Computed values

Within r2SCAN, tetragonal ZrRh5Al4 [P4/mmm, no. 123] is found to have an elastic modulus c11 of 353 GPa, an elastic modulus c12 of 121 GPa, an elastic modulus c13 of 136 GPa, an elastic modulus c33 of 365 GPa, an elastic modulus c44 of 98.8 GPa and an elastic modulus c66 of 97.1 GPa. Within r²SCAN+U+rVV10 shifted to the HSE06 gap, RbMnI2Br [I4cm] is found to have an ordinary-ray index of refraction at a wavelength of 589 nm of 2.09 and a c-axis refractive index at 589 nm of 1.95. CsCl-type HoRh was studied in r2SCAN, where its volume-normalised absorption cross-section of a small spherical particle in water over 400–700 nm equals 24 μm²/μm³ and its volume-normalised absorption cross-section of a small spherical particle in water over 700–1350 nm equals 5.8 μm²/μm³. monoclinic Hf2PdSb [P2_1/m, no. 11] was studied in r2SCAN, where its occupation n_5d per Hf atom equals 3.0, its barycentre of the filled part of the Hf 5d band referenced to the Fermi energy equals -2.37 eV, its occupation n_4d per Pd atom equals 9.1, its barycentre of the filled part of the Pd 4d band referenced to the Fermi energy equals -4.23 eV, its occupation n_5s per Sb atom equals 1.5 and its barycentre of the filled part of the Sb 5s band referenced to the Fermi energy equals -10.64 eV. Within r2SCAN, tetragonal CoNi2InN [P4/mmm, no. 123] (remark: metallic, and in good metals electrons carry most of the heat) is found to have a K/G of 2.87, a speed of sound (longitudinal) of 5.69 km s⁻¹, a shear sound velocity of 2.78 km s⁻¹, an average sound velocity of 3.12 km s⁻¹, a Debye temperature (Θ_D) of 414 K and an amorphous limit of the lattice thermal conductivity of 1.2 W/(m·K). Within r2SCAN, monoclinic NbZn13 [C2/m, no. 12] is found to have a volume-normalised absorption cross-section of a small spherical particle in water over 400–700 nm of 9.2 μm²/μm³ and a volume-normalised absorption cross-section of a small spherical particle in water over 700–1350 nm of 3.2 μm²/μm³. monoclinic Ba2W2N5 [C2/m, no. 12] was studied in r2SCAN, where its elastic modulus c11 equals 170 GPa, its elastic modulus c12 equals 105 GPa, its elastic modulus c13 equals 50.1 GPa, its elastic modulus c22 equals 217 GPa, its elastic modulus c23 equals 82.2 GPa and its elastic modulus c33 equals 131 GPa. CaIrAlSi2 [I-4m2] was studied in r2SCAN (remark: metallic, and in good metals electrons carry most of the heat), where its K/G equals 1.77, its speed of sound (longitudinal) equals 5.92 km s⁻¹, its shear sound velocity equals 3.36 km s⁻¹, its average sound velocity equals 3.74 km s⁻¹, its Debye temperature (Θ_D) equals 434 K and its amorphous limit of the lattice thermal conductivity equals 1.1 W/(m·K). Within HSE06, triclinic C20H30N4O10 [P-1, no. 2] is found to have a calculated minimum direct band gap of 4.56 eV and a calculated band gap with SOC of 4.53 eV. monoclinic NbOIBr2 [C2, no. 5] was studied in r²SCAN+rVV10 shifted to the HSE06 gap, where its refractive index in the long-wavelength limit equals 2.47, its electronic contribution to the dielectric constant equals 6.10, its index of refraction at 589 nm equals 2.95, its long-wavelength refractive-index anisotropy equals 0.330, its birefringence at 589 nm equals 0.645 and its direct absorption edge (α = 1 μm⁻¹) equals 2.07 eV. KYCdCl6 [P-31c] was studied in r²SCAN+rVV10, where its bulk modulus K equals 19 GPa. Within r2SCAN, orthorhombic YCoIn2 [Cmcm, no. 63] is found to have an elastic modulus c11 of 100 GPa, an elastic modulus c12 of 53.4 GPa, an elastic modulus c13 of 88.0 GPa, an elastic modulus c22 of 112 GPa, an elastic modulus c23 of 36.2 GPa and an elastic modulus c33 of 126 GPa. Within r²SCAN shifted to the HSE06 gap, monoclinic CeCuOTe [P2_1/m, no. 11] is found to have a 589 nm refractive index for polarization 25° off the c-axis of 2.82, a refractive index along the b axis at 589 nm of 2.86 and a n(589 nm) at 23° from the a axis of 2.95. Within r²SCAN+rVV10, cubic Cs2HgSnCl6 [Fm-3m, no. 225] is found to have an occupation n_5p per Sn atom of 1.4, an occupation n_3p per Cl atom of 5.6 and a barycentre of the filled part of the Cl 3p band referenced to the valence band edge E_v of -3.22 eV. Within r2SCAN, monoclinic RbCa(NH2)3 [C2/c, no. 15] is found to have an energy separation ΔE to the next valence band of 0.42 eV. Sr2CaPd3Sb4 [P-4m2] was studied in r²SCAN+rVV10, where its average interband ε₂ between 800 and 2500 nm equals 23. Within HSE06, monoclinic Li4Cu3O6 [Cm, no. 8] is found to have a calculated minimum direct band gap of 0.46 eV. Within r2SCAN, orthorhombic AcInO3 [Pnma, no. 62] is found to have a density of states effective mass for electrons of 0.36 m_0, a 300 K effective density of conduction-band states N_C of 5.3e+18 cm^-3, a CB1–CB2 separation of 2.44 eV, a m_h* of 1.4 m_0, a m_h* (DOS) of 2.4 m_0 and a valence band effective density of states N_v at room temperature of 9.3e+19 cm^-3. monoclinic Hg2CdTe3 [Cc, no. 9] was studied in r²SCAN+rVV10, where its occupation n_5p per Te atom equals 4.9 and its barycentre of the filled part of the Te 5p band referenced to the valence band edge E_v equals -2.31 eV. Within r2SCAN, monoclinic MgAu2Zn2Ga2 [C2/m, no. 12] is found to have a volume-normalised absorption cross-section of a small spherical particle in water over 400–700 nm of 10 μm²/μm³ and a volume-normalised absorption cross-section of a small spherical particle in water over 700–1350 nm of 4.9 μm²/μm³. monoclinic K3NaFeCl6 [C2/m, no. 12] was studied in r²SCAN+U+rVV10, where its formation enthalpy equals -1.89 eV per atom. monoclinic K2PuBr6 [C2/m, no. 12] was studied in r²SCAN+rVV10, where its m_e* at 18° from the ab-plane normal equals 7.6 m_0 and its electron mass parallel to the b-axis equals 18 m_0. Ca2ScPd5Zn2 [P4/mbm] was studied in r2SCAN, where its 450 nm reflectance equals 49 %, its 550 nm reflectance equals 55 %, its 633 nm reflectance equals 56 % and its 650 nm reflectance equals 59 %. tetragonal Sr2Ag3GaAl4 [P-4m2, no. 115] was studied in r2SCAN, where its mean atoms-in-molecules (AIM) charge on Sr equals 1.37 e, its mean atoms-in-molecules (AIM) charge on Ag equals -1.67 e, its mean atoms-in-molecules (AIM) charge on Ga equals -1.04 e and its mean atoms-in-molecules (AIM) charge on Al equals 0.82 e. Within r2SCAN, tetragonal Pt6ZnBi [P4/mmm, no. 123] (remark: metallic, and in good metals electrons carry most of the heat) is found to have a K/G of 3.67, a speed of sound (longitudinal) of 3.89 km s⁻¹, a shear sound velocity of 1.74 km s⁻¹, an average sound velocity of 1.96 km s⁻¹, a Debye temperature (Θ_D) of 231 K and an amorphous limit of the lattice thermal conductivity of 0.64 W/(m·K). Within r2SCAN, PaNH2 [Pmmn] is found to have a calculated min. direct gap (incl. SOC) of 0.53 eV. orthorhombic V6GaSn [Amm2, no. 38] was studied in r2SCAN, where its formation enthalpy equals -0.18 eV per atom. monoclinic RbMnMo2O8 [C2/m, no. 12] was studied in r²SCAN+U shifted to the HSE06 gap, where its n(589 nm) at 37° from the a axis equals 1.89, its 589 nm refractive index for polarization 41° off the c-axis equals 1.93 and its n(589 nm) at 9° from the b axis equals 1.93. Within r²SCAN+rVV10, triclinic (O2)PdF5 [P1, no. 1] is found to have a magnetic moment on the palladium atom of -0.05 Bohr magnetons. Within r2SCAN, monoclinic Sr2UTiS6 [C2/m, no. 12] is found to have a D(E_F) with spin-orbit interaction of 0.25 per eV per atom. Within HSE06, YOF [P21/c] is found to have a calculated bandgap of 6.66 eV. As measured, YOF (R-3m) has a band gap of 7.2 eV (powder). Within r²SCAN+rVV10, trigonal NaMgInCl6 [P-31c, no. 163] is found to have a hole effective mass in the ab plane of 18 m_0 and a hole effective mass along the c axis of 2.4 m_0.